Calculated properties

Crystal & Space group & experimental value & Theory & Average volume per atom [Å³/atom] \\
\hline
hexagonal La3BeScS7 & P63 & - & HSE06 & 23.0 \\
hexagonal Ni3InGa2 & P6/mmm & - & r²SCAN & 14.8 \\
trigonal Pb2Sb2Te4S & P-3m1 & - & HSE06+D3 & 29.6 \\
monoclinic Sc5SeS5 & C2/m & - & r²SCAN & 19.5 \\
rhombohedral TlHoSe2 & R-3m & - & r²SCAN+rVV10 & 28.1 \\
half-Heusler YPtBi & - & - & r²SCAN+rVV10 & 24.8 \\
orthorhombic PtSn2 & Pnnm & PtSn2 (Fm-3m): volume = 22.19 Å³/atom (diffraction) & r²SCAN & 23.6 \\
tetragonal Fe3Co7 & P4/mmm & - & r²SCAN & 11.2 \\